1. PbZrBa2O6 (space group P4/mmm): WC (remark: doubtful: it includes the strain energy of another functional's geometry) formation energy per atom -2.63 eV/atom
2. NiCsGeO4 (space group P63): PBE+U formation energy per atom -1.65 eV/atom
3. zinc metastannate (space group Ibam): DFT (PBE) formation energy per atom -1.34 eV/atom
4. InMg2N (space group Cmcm): PET-MAD-S 1.6 (machine-learned potential) formation energy per atom -0.57 eV/atom
5. PdPtGeSi (space group Pmn21): DFT (PBEsol) formation energy per atom -0.61 eV/atom
6. SnSi6C (space group Cm): PET-OMat-S (machine-learned potential) formation energy per atom 0.21 eV/atom
7. SnBaCO (space group P3m1): DFT-LDA (remark: doubtful: it includes the strain energy of another functional's geometry) formation energy per atom -0.69 eV/atom
8. GaAlO3 (space group R32): RPBE (remark: doubtful: it includes the strain energy of another functional's geometry) formation energy per atom -2.20 eV/atom
9. Pb4CsAs3 (space group P4/mmm): DFT (r2SCAN) formation energy per atom -0.15 eV/atom
10. VHf2CN2 (space group P3m1): DFT (PBE) formation energy per atom -1.29 eV/atom
11. CdAlMg14 (space group P-6m2): DFT (PBE) formation energy per atom -0.02 eV/atom
12. SbGa4PAs4 (space group Cm): SevenNet-l3i5+D3(BJ) (machine-learned potential) formation energy per atom -0.17 eV/atom
13. cristobalite-type aluminum phosphate (space group I-4): MS2 (remark: doubtful: it includes the strain energy of another functional's geometry) formation energy per atom -2.60 eV/atom; vs lab value: AlPO4 (phase not stated): formation enthalpy -1733.8 kJ/mol (single crystal, 298 K)
14. Sn2LaNaO6 (space group I-42m): DFT (r2SCAN) (remark: doubtful: it includes the strain energy of another functional's geometry) formation energy per atom -2.37 eV/atom
15. Hf2ZrGeO8 (space group Cmmm): WC (remark: doubtful: it includes the strain energy of another functional's geometry) formation energy per atom -3.09 eV/atom
16. Hf5SiN8 (space group I-4): DFT (PBE) (remark: doubtful: it includes the strain energy of another functional's geometry) formation energy per atom -1.34 eV/atom
17. MnTiPb2O6 (space group P4/mmm): DFT (PBE) formation energy per atom -1.85 eV/atom
18. Fe5Ni2 (space group C2/m): DFT (PBE) (remark: doubtful: it includes the strain energy of another functional's geometry) formation energy per atom 0.07 eV/atom
19. Mg3O2Se (space group P-3m1): DFT (PBE) formation energy per atom -1.92 eV/atom
20. HfSeTe (space group P-6m2): DFT (PBE) (remark: doubtful: it includes the strain energy of another functional's geometry) formation energy per atom -0.92 eV/atom
21. AlInScN3 (space group P3m1), 25% unlike-species pairs, P3m1 ordering: PET-OMAD-S (machine-learned potential) formation energy per atom -1.01 eV/atom
22. Y3GaAl4O12 (space group R3): DFT-LDA (remark: doubtful: it includes the strain energy of another functional's geometry) formation energy per atom -3.63 eV/atom
23. orthorhombic perovskite MgTiO3 (space group Pnma): MACE-MPA-0 (machine-learned potential) formation energy per atom -3.03 eV/atom; vs lab value: MgTiO3 (geikielite, rhombohedral, R-3): formation enthalpy -1573 kJ/mol (298 K)
24. CrSi2 (space group Fm-3m): MACE-MPA-0 (machine-learned potential) formation energy per atom 0.15 eV/atom; vs lab value: CrSi2 (P6222): formation enthalpy -80 kJ/mol (298 K)
25. Ga2Zn2CdO6 (space group R3m): DFT (PBE) formation energy per atom -1.46 eV/atom
26. TiNiGeSi (space group Pmn21): DFT-LDA (remark: doubtful: it includes the strain energy of another functional's geometry) formation energy per atom -0.49 eV/atom
27. Zr3Si3N8 (space group C2): MACE-MPA-0 (machine-learned potential) formation energy per atom -1.13 eV/atom
28. MoTaN2 (space group P-6m2): DFT (PBE) formation energy per atom -0.70 eV/atom
29. TiAg (space group P4/nmm): DFT (PBE) (remark: doubtful: it includes the strain energy of another functional's geometry) formation energy per atom -0.03 eV/atom; vs lab value: formation enthalpy -3.199 kJ/mol, or -0.01658 eV/atom (powder, direct synthesis calorimetry)
30. NbZr2N3 (space group C2/m): DFT (PBE) formation energy per atom -1.51 eV/atom
31. ordered Al0.5Ga1.5O3 (space group R3): DFT (PBE) (remark: doubtful: it includes the strain energy of another functional's geometry) formation energy per atom -2.06 eV/atom
32. K2NiF4-type dicalcium silicate: DFT (PBEsol) formation energy per atom -3.06 eV/atom; vs lab value: Ca2SiO4 (phase not stated): formation enthalpy -538 kcal/mol (298 K)